Simulation summary

Calculations on Co12Sc2P7 [P-6] with r2SCAN yield a magnetization M of 0.29 μB/atom. With r²SCAN+rVV10, we obtain for the (110) surface of chalcopyrite ZnGeAs2 [I-42d] a specific surface energy of 0.85 J/m². With r2SCAN, we obtain for AlZnGeN3 [P2_1] a ΔEf of -0.76 eV/atom. Calculations on WO2 [Pnma] with r2SCAN yield a ΔEf of -1.89 eV/atom. When WO2 (P21/c) is measured, the formation enthalpy is -589.9 kJ/mol. With r2SCAN, we obtain for SnBaSb2S6 [P2_1/c] a magnetization M of 0.00 μB/atom. Calculations on CrMn2S3 [Ibam] with HSE06 yield a calculated smallest direct gap of 3.02 eV. With r2SCAN, we obtain for AlGe5 [Pmm2] a magnetization M of 0.00 μB/atom. Calculations on the Au2PdV2 (017) surface [Immm] with r2SCAN (remark: perhaps lowered by a distortion) yield a specific surface energy of 1.48 J/m². With r2SCAN, we obtain for NiCo3 [I4/mmm] a bulk elastic modulus of 216 GPa. Calculations on MnNiBi2O6 [R3] with HSE06 fit to orders, Monte Carlo yield a TC from Jij fitted to HSE06 energies of spin configurations of 136 K. Experiment gives MnNiBi2O6 (C2) a Curie temperature of 140 K (bulk). With r2SCAN, we obtain for MoSc [P4/nmm] an average volume per atom of 19.6 Å3/atom. With HSE06, with r²SCAN's spin-orbit correction, we obtain for ZnInPTe [P3m1] (light: sun, lifetime: 1, gap: HSE06, bands: semilocal) a calculated energy gap of the cell's light-absorbing material of 1.08 eV. Calculations on the Ni2CoV3Si3 (10-1) surface [P2_1/c] with r2SCAN yield a work function Φ of 4.38 eV. Calculations on ZrGaAuO4 [C2/m] with r²SCAN+rVV10 yield a magnetization M of 0.00 μB/atom. With r2SCAN, we obtain for Mn2ZnC [P4/nmm] a bulk elastic modulus of 132 GPa. With HSE06, we obtain for CsFeO2 [P213] a calculated VBM–CBM gap of 4.88 eV. Calculations on NiSb2 [Pa-3] (spin-restricted) with r²SCAN+rVV10 yield a ΔEf of -0.17 eV/atom. As measured, NiSb2 (ε, Pnnm) has a formation enthalpy of -74.1 kJ/mol. Calculations on CoBaN [Cmcm] with r2SCAN yield a maximum magnetic moment on an individual atom of 1.42 μ_B, a Js of 0.00 T and a magnitude of the spin polarization at the Fermi level of 0.00 %. Calculations on ZnGe2Sb2 [C2/m] with r²SCAN+rVV10 yield a ΔEf of 0.02 eV/atom. With r2SCAN, we obtain for CoMnGe2 [Pmn2_1] a ΔEf of -0.06 eV/atom. With r2SCAN, we obtain for the (111) surface of TlCuF6 [Fm-3m] a specific surface energy of 0.59 J/m². Calculations on TlRb3I4 [R-3m] with HSE06 yield a calculated smallest direct gap of 4.08 eV. With r2SCAN, we obtain for KSiON [Ima2] a ρ of 3.01 g/cm³, a formation energy ΔEcp relative to the most competing phases of 61 meV/atom and an atomization energy per atom of 5.10 eV/atom. Calculations on Ga5TiO4 [P21/c] with r2SCAN yield an average volume per atom of 14.7 Å3/atom. With r²SCAN+rVV10, we obtain for Mn2GeSe5 [C222_1] a ΔEf of -0.47 eV/atom. Calculations on Hf2CO2 [C2/m] with r²SCAN+rVV10 yield a ρ of 10.86 g/cm³, a formation energy ΔEcp relative to the most competing phases of 227 meV/atom and an atomization energy per atom of 7.90 eV/atom. With r²SCAN+U, we obtain for TiFe2BaO6 [C2/m] a calculated VBM–CBM gap of 2.67 eV. With LDA, we obtain for Ir8Co8Sc6Si7 [Fm-3m] (compare: mixture) a V_LDA of 13.24 Å3/atom, a LDA-calculated formation enthalpy ΔHf at 0 K of -0.824 eV/atom and a highest LDA on-site magnetic moment of 0.38 μ_B. Calculations on Mo3CrC3 [Pmm2] with r2SCAN yield an average volume per atom of 10.6 Å3/atom. With r²SCAN+U, we obtain for RuZrCoO6 [P2_1/c] a magnetization M of 0.00 μB/atom. Calculations on CoYSr2O5 [P-1] with r²SCAN+U yield a formation energy ΔEcp relative to the most competing phases of 24 meV/atom. With r2SCAN, we obtain for the Ir3ScB (100) surface [Pm-3m] a specific surface energy of 2.16 J/m².